Simulation summary

ordered Ge0.25Si0.75 (P3m1, #156)
functional: PBEsol
lowest zone-center optical phonon frequency (negative if imaginary): 79.49 1/cm
average lattice thermal conductivity at 300 K: 59.14 W/mK
lattice thermal conductivity κ_⊥ (normal to c) at 300 K: 68.41 W/mK
isotopically pure lattice thermal conductivity κ_pure at 300 K, averaged over x, y and z: 66.44 W/mK
experimental value: Ge0.25Si0.75 (alloy, amorphous): thermal conductivity = 0.76 W/(m K) (298 K, sputtered film, out-of-plane), thermal conductivity = 0.76 W/(m K) (298 K, cross-plane, sputtered film)

Cs2AgBiCl6 double perovskite (Fm-3m), at 4 GPa
functional: PBEsol
remark: without LO-TO splitting
ω_max(Γ): 325 1/cm
experimental value: Cs2AgBiCl6 (Fm-3m) at ambient pressure: highest zone-centre phonon = 282 cm⁻¹ (powder, Raman)